First-principles data

We ran r²SCAN on ZnP2 (space group Pna21, orthorhombic) and found that its V/N is 19.7 Å^3/atom. In experiments on ZnP2 (P43212), the volume is 19.82 Å³/atom (diffraction). We ran r²SCAN on La2O3 (space group R-3c, rhombohedral) and found that its c_v at 298 K is 0.334 J/(g K).